Computed values

Within DFT-r2SCAN, hafnium monoxide (HfO) (P$\bar{6}$2m, #189) is found to have a shear modulus G of 140 GPa and a Young's modulus of elasticity of 347 GPa.

AgAsMg (Pnma, #62) was studied in r2SCAN+rVV10, where its shear modulus G equals 19 GPa and its Young's modulus of elasticity equals 54 GPa.

Within DFT-r2SCAN, BBe$_3$LiO$_5$ (P2$_1$, #4) is found to have a shear modulus G of 109 GPa and a Young's modulus of elasticity of 265 GPa.

Within DFT-r2SCAN, Ta3Te (P21/m) is found to have a shear modulus G of 15 GPa and a Young's modulus of elasticity of 41 GPa.

MgO$_4$Sc$_2$ (Cmc2$_1$, #36) was studied in DFT-r2SCAN, where its shear modulus G equals 88 GPa and its Young's modulus of elasticity equals 226 GPa.

Within DFT-r2SCAN, Ca$_5$Fe$_2$N$_6$ (C2/c, #15) is found to have a shear modulus G of 50 GPa and a Young's modulus of elasticity of 128 GPa.

Within r2SCAN+U, Cu$_3$InMnO$_6$Sn (C2, #5) is found to have a shear modulus G of 39 GPa and a Young's modulus of elasticity of 107 GPa.

Al$_2$CoGd (Cmcm, #63) was studied in DFT-r2SCAN, where its shear modulus G equals 54 GPa and its Young's modulus of elasticity equals 135 GPa.

germanium-IV was studied in DFT-r2SCAN, where its shear modulus G equals 51 GPa and its Young's modulus of elasticity equals 122 GPa. When Ge (Fd-3m) is measured, the shear modulus is 54.5 GPa (isotropic aggregate from single-crystal elastic constants) and the Young's modulus is 138 GPa.

Within DFT-r2SCAN, Gd2Zr2O7 (Fd-3m) is found to have a shear modulus G of 95 GPa and a Young's modulus of elasticity of 242 GPa. When it is measured, the shear modulus is 92 GPa (ultrasonic pulse-echo) and the Young's modulus is 236 GPa (ultrasonic pulse-echo).

NiPd$_2$Zn (P4/mmm, #123) was studied in DFT-r2SCAN, where its shear modulus G equals 45 GPa and its Young's modulus of elasticity equals 124 GPa.

ilmenite-type MnO$_3$V (P$\bar{1}$, #2) was studied in r2SCAN+U, where its shear modulus G equals 66 GPa and its Young's modulus of elasticity equals 174 GPa.